DFT results

When sinoite (disilicon dinitride oxide) (under biaxial strain of -2.4% in the (010) plane) is calculated with PET-OMAD-S+D3(BJ) (machine-learned potential) (remark: without LO-TO splitting), the highest zone-center phonon frequency is 1078 cm-1.

We ran MACE-MPA-0+D3(BJ) (machine-learned potential) on zinc-blende boron nitride (under biaxial strain of -0.8% in the (001) plane) and found that its energy relative to the unstrained cell is 1.662 meV/atom and its mean in-plane stress, positive in tension is -5.623 GPa.

When tetragonal As2 Eu1 Ni2 in I4/mmm, #139 (under biaxial strain of -0.8% in the (001) plane) is calculated with DFT (PBE) (remark: doubtful), the density of states within about 0.2 eV of the Fermi level is 0.933 states/eV per atom and the spin polarisation near the Fermi level is 44.70 %.

When rhombohedral Ag1 Ge1 Li2 in R-3m, #166 (at 3 GPa) is calculated with PET-OMAD-S (machine-learned potential), the volume is 14.1 Å³/atom. When Ag1 Ge1 Li2 (R-3m) at ambient pressure is measured, the volume is 15.20 Å³/atom (150 K, diffraction).

When tetragonal Mo1 O6 Te1 in P4/mmm, #123 is calculated with DFT (PBE) (remark: doubtful: it includes the strain energy of another functional's geometry), the formation energy is -1.26 eV/atom.

When orthorhombic B5 In1 P6 in Amm2, #38 is calculated with optB88-vdW, the volume is 18.3 Å³/atom.

When costibite (cobalt antimony sulfide) (at 7.5 GPa) is calculated with DFT-LDA, the computed band gap is 0.00 eV. When CoSbS (Pbca) is measured, the optical gap is 0.62 eV (roughly, below 200 K, by extrapolating the optical absorption edge, on a single crystal).

When tetragonal Cl2 Mg1 Na4 Te2 in I4/mmm, #139 is calculated with DFT (PBE), the volume is 26.4 Å³/atom.